{"formula": "Sc2In2AlN5", "sg": "#160", "case": "lattice fixed to that of Sc2Ga2AlN5", "xc": "HSE06", "computed direct band gap [eV]": 3.840}
{"formula": "RbMgAuSe2", "sg": "#67", "case": "lattice fixed to that of RbMgAuTe2", "xc": "HISS+SOC", "computed Eg [eV]": 2.97}
{"formula": "LuAuSi", "sg": "#186", "xc": "OFR2", "atomic volume [Å^3/atom]": 18.8, "experimental value": "LuAuSi (P-6m2): volume 18.79 Å³/atom (diffraction)"}
{"formula": "SrP6", "sg": "#70", "xc": "PBEsol", "atomic volume [Å^3/atom]": 20.0}